Calculated properties

* Ca2NiPd [Immm]: r²SCAN (remark: doubtful: the k-mesh, or the interpolation on it, may be too coarse) lattice constant a 4.879 Å, lattice constant b 4.883 Å, lattice constant c 6.924 Å
* CuAg2AsTe4 [I-4]: r²SCAN lattice constant a 6.321 Å, lattice constant c 11.90 Å, density 6.040 g/cm³, mean distance to the nearest neighbour 2.615 Å, shortest distance from As to its first shell of neighbours 2.658 Å, longest distance from As to its first shell of neighbours 2.658 Å
* AgCNS [Pnnm], under biaxial strain of +1.5% in the (001) plane: HSE lattice constant a 7.309 Å, lattice constant b 11.66 Å, lattice constant c 4.236 Å, density 3.054 g/cm³, mean distance to the nearest neighbour 1.547 Å, shortest distance from C to its first shell of neighbours 1.158 Å; vs experimental value: AgCNS (Pnnm): a = 7.043, b = 11.219, c = 4.083 Å (diffraction, on the paper's own axes); unstrained AgCNS (C2/c): density 3.746 g/cm³
* Sr3Na3AsSb2 [P-62m], at a pressure of 6 GPa: r²SCAN lattice constant a 7.741 Å, lattice constant c 4.605 Å, density 4.518 g/cm³, mean distance to the nearest neighbour 3.023 Å, shortest distance from Na to its first shell of neighbours 2.922 Å, longest distance from Na to its first shell of neighbours 3.626 Å